Calculated properties

When Ni12AlP3 (nickel aluminum phosphide) (space group P4/mmm, tetragonal) is calculated with r2SCAN, the volume is 10.5 Å³/atom.

When NbGe (niobium germanide) (space group Immm, orthorhombic) is calculated with PET-MAD-S 1.6 (machine-learned potential), the volume is 17.5 Å³/atom.

We ran BEEF-vdW on C8H10ClN3O (space group P-1, triclinic) (under 1 GPa pressure) and found that its volume is 10.3 Å³/atom. In experiments on C8H10ClN3O (P-1) at ambient pressure, the volume is 10.06 Å³/atom (150 K, diffraction).

When Ti3Ge2SiN8 (space group R3m, rhombohedral) is calculated with PBEsol, the volume is 10.0 Å³/atom.

When Ti3NbFe2 (space group P4/mmm) is calculated with HSE06, the volume is 14.3 Å³/atom.

When SrLaZn2Si2 (space group P-3m1) (+1.5% biaxial strain in the (0001) plane) is calculated with SevenNet-l3i5 (machine-learned potential), the volume is 23.7 Å³/atom.

We ran PBEsol on Pb2AlNbO6 (space group Fm-3m) and found that its volume is 12.0 Å³/atom.

We ran r2SCAN+rVV10 on CuP2WSe6 (space group C2, monoclinic) (remark: doubtful: a missing or small moment may come from starting with too little spin, or none) and found that its volume is 22.1 Å³/atom.